Computed values

At the DFT-PBEsol level, Sc2PtCu2 (space group I4/mmm) (-1.6% uniaxial strain along [110]) shows a volume of 15.6 Å³/atom.
According to DFT-HSE06, Y4N2STe2 (space group C2/m, no. 12) ([001] axis strained uniaxially by +0.8%) has a volume of 24.1 Å³/atom.
At the DFT-r2SCAN level, Cr3Mo3Sn2 (space group R-3, no. 148) shows a volume of 15.1 Å³/atom.
Experiment gives unstrained Nb3B4 (Immm) a volume of 10.97 Å³/atom (diffraction). At the DFT-r2SCAN level, Nb3B4 (space group Immm, no. 71) ((100) plane strained biaxially by +1%) shows a volume of 10.6 Å³/atom.